Al3GaPAsSb2 [Amm2]
functional: DFT (PBEsol)
atomic volume: 25.2 Å3/atom

MgPd2Cd3 [P6/mmm], on the lattice of MgPd2Zn3
functional: HSEsol
frequency of the lowest Γ-point optical mode (negative values denote imaginary frequencies): -106.6 cm-1

tetragonal Na3BiS4 (sodium bismuth sulfide) [I-42m, No. 121]
functional: r²SCAN+SOC
ΔEf: -0.74 eV/atom

tetragonal ordered Ba5Mg0.5Cd0.5 [I4/mmm, No. 139]
functional: MACE-MPA-0 (machine-learned potential)
G_VRH: 6.87 GPa
aggregate Young's modulus Y (VRH): 17.37 GPa
elastic stiffness constant C11: 21.69 GPa
elastic stiffness constant C12: 7.77 GPa
elastic stiffness constant C13: 8.88 GPa
elastic stiffness constant C33: 16.46 GPa

hexagonal CdS (cadmium monosulfide) [P6_3mc, No. 186], under 1.5 GPa
functional: DFT (r2SCAN)
remark: without LO-TO splitting
ω_max(Γ): 306 cm-1
measured: CdS (F-43m): highest zone-centre phonon 246 cm⁻¹ (film, 4.1 nm, 100 K, in situ resonant Raman)

monoclinic Ba2PbSnSe3S [Pm, No. 6], -1% axial strain in the [001] direction
functional: DFT (PBEsol)
atomic volume: 30.6 Å3/atom

monoclinic Sr2K3TlO4 (strontium potassium thallium oxide) [Cm, No. 8]
functional: evGW0@r²SCAN
calculated band gap: 2.67 eV

monoclinic TaPt2S5Te [Cm, No. 8]
functional: DFT (LDA)
remark: doubtful: it includes the strain energy of another functional's geometry
ΔEf: -0.58 eV/atom

orthorhombic HfTi2Au2NiAl3 [Amm2, No. 38]
functional: r²SCAN+rVV10
average DOS within approximately ±0.2 eV of the Fermi level: 0.439 states/eV per atom

trigonal HfZr2C3 (hafnium zirconium carbide) [P3m1, No. 156]
functional: DFT (r2SCAN)
atomic volume: 16.3 Å3/atom

cubic Na3ScO3 (sodium scandium oxide) [Pm-3m, No. 221]
functional: PET-OMAD-S (machine-learned potential)
G_VRH: 62.21 GPa
aggregate Young's modulus Y (VRH): 153.3 GPa
elastic stiffness constant C11: 195.2 GPa
elastic stiffness constant C12: 45.32 GPa
elastic stiffness constant C44: 54.92 GPa
Poisson's ratio (Voigt–Reuss–Hill average): 0.232

orthorhombic Hf3NbN4 (hafnium niobium nitride) [Pmm2, No. 25]
functional: GAM
average DOS within approximately ±0.2 eV of the Fermi level: 0.618 states/eV per atom

trigonal ordered In0.25Al0.75Sb0.25As0.75 [P3m1, No. 156]
functional: PET-MAD-S 1.6 (machine-learned potential)
compression modulus: 61 GPa

rhombohedral TaSe2 (tantalum(IV) selenide) [R-3m, No. 166], strained +1.12% in shear between [1-100] and [11-20]
functional: HSEsol+SOC
average DOS within approximately ±0.2 eV of the Fermi level: 0.473 states/eV per atom
mean magnitude of the group velocity on the Fermi surface: 5.704 10⁵ m/s

Mg3ZnO4 [C2/m], +0.8% biaxial strain in the (010) plane
functional: DFT (r2SCAN)
atomic volume: 9.5 Å3/atom

rhombohedral Ba4MgTe5 (barium magnesium telluride) [R-3m, No. 166]
functional: DFT (r2SCAN)
ΔEf: -1.84 eV/atom

cubic RuCuZn2 intermetallic [Fm-3m, No. 225]
functional: hybrid DFT (HSE06)
atomic volume: 13.1 Å3/atom

rhombohedral CdPbF6 (cadmium lead fluoride) [R-3, No. 148], (0001) biaxial strain, ε = -1.5%
functional: DFT (PBEsol)
remark: without LO-TO splitting
ω_max(Γ): 520 cm-1

trigonal BaMgHg2Al2 intermetallic [P-3m1, No. 164]
functional: DFT (PBEsol)
compression modulus: 51 GPa

NbIr2Cu [P4/mmm]
functional: DFT (PBEsol)
average DOS within approximately ±0.2 eV of the Fermi level: 0.255 states/eV per atom
mean magnitude of the group velocity on the Fermi surface: 4.987 10⁵ m/s

tetragonal YZnPO [P4/nmm, No. 129]
functional: M06-HF
calculated smallest direct gap: 5.917 eV

tetragonal Ba2HfS2Se2 [I4/mmm, No. 139], (001) biaxial strain, ε = +2.4%
functional: PET-OMat-S (machine-learned potential)
remark: without LO-TO splitting
ω_max(Γ): 276 cm-1

trigonal Pt3SeS5 [P3m1, No. 156]
functional: r²SCAN+D3(BJ)
calculated smallest direct gap: 0.945 eV

NaMgBN2 [I-4m2], -2.25% uniaxial strain along [001], other dimensions held
functional: hybrid DFT (HSE06)
calculated band gap: 3.03 eV